DFT results

compound & symmetry & experimental value & theory & remark & calculated band gap [eV] \\
\hline
monoclinic Rb$_3$LaIrO$_6$ & C2, monoclinic & - & DFT-HSE06 & - & 2.27 \\
triclinic Zn$_8$(SeO$_5$)(SeO$_4$)$_7$ & P1, triclinic & - & DFT-HSE06 & - & 3.98 \\
orthorhombic Ag$_4$Bi$_2$O$_5$ & Pnna, orthorhombic & - & DFT-HSE06 & - & 2.84 \\
pyrochlore Dy$_2$Ru$_2$O$_7$ & - & - & DFT-HSE06 & 4f levels left out & 1.57 \\
rutile HfO2 & P42/mnm & HfO2 (P21/c): band gap = 5.9 eV & DFT-HSE06 & - & 5.64 \\
NaCaBiMoO6 & P2_1 & - & DFT-HSE06 & - & 3.05 \\
orthorhombic CaBe$_3$O$_4$ & Pmn2$_1$, orthorhombic & - & DFT-HSE06 & - & 6.38 \\
monoclinic LaReO$_4$(CO$_3$) & P2$_1$, monoclinic & - & r2SCAN+rVV10 & - & 3.68 \\
Ca4AlTaO8 & P21/c & - & DFT-HSE06 & - & 5.28 \\
Na3Li3Sb2 & P3m1 & - & DFT-HSE06 & - & 1.45 \\
monoclinic Zn$_3$SnO$_2$F$_6$ & P2/m, monoclinic & - & DD-r2SCANH with spin-orbit coupling & - & 6.65 \\
Al3VO6 & Pna21 & - & DFT-HSE06 & - & 3.38 \\
tetragonal AlZr$_2$O$_4$(AsO$_4$) & I$\bar{4}$, tetragonal & - & DFT-HSE06 & - & 5.45 \\
trigonal Cs$_3$Bi$_5$O$_9$ & P31m, trigonal & - & DFT-HSE06 & - & 3.09 \\
orthorhombic CsTbMgTe$_3$ & Cmcm, orthorhombic & - & r2SCAN+rVV10 & 4f levels left out & 1.98 \\
YAgBi22Al8O48 & P1 & - & r2SCANh & - & 1.85 \\
BaAu2O4 & Cmmm & - & DFT-HSE06 & - & 2.98 \\
rhombohedral Rb$_3$Ti$_8$O$_8$N$_4$ & R32, rhombohedral & - & DFT-r2SCAN & - & 0.00 \\
LiScHf4Zr15O39 & P1 & - & DFT-HSE06 & - & 2.15 \\
tetragonal NbPt$_3$ & I4/mmm, tetragonal & - & DFT-r2SCAN & - & 0.00 \\
cubic Na$_2$LiSb & F$\bar{4}$3m, cubic & - & DFT-HSE06 & - & 1.27 \\
LiCa2Ge3 & Pnnm & - & DFT-PBEsol & - & 0.00 \\
triclinic In$_{17}$NbMo$_2$TcO$_{36}$ & P1, triclinic & - & DFT-HSE06 & - & 2.23 \\
tetragonal Ca$_2$LaAl$_3$Sn$_2$O$_{12}$ & I4$_1$/acd, tetragonal & - & DFT-HSE06 & - & 5.55 \\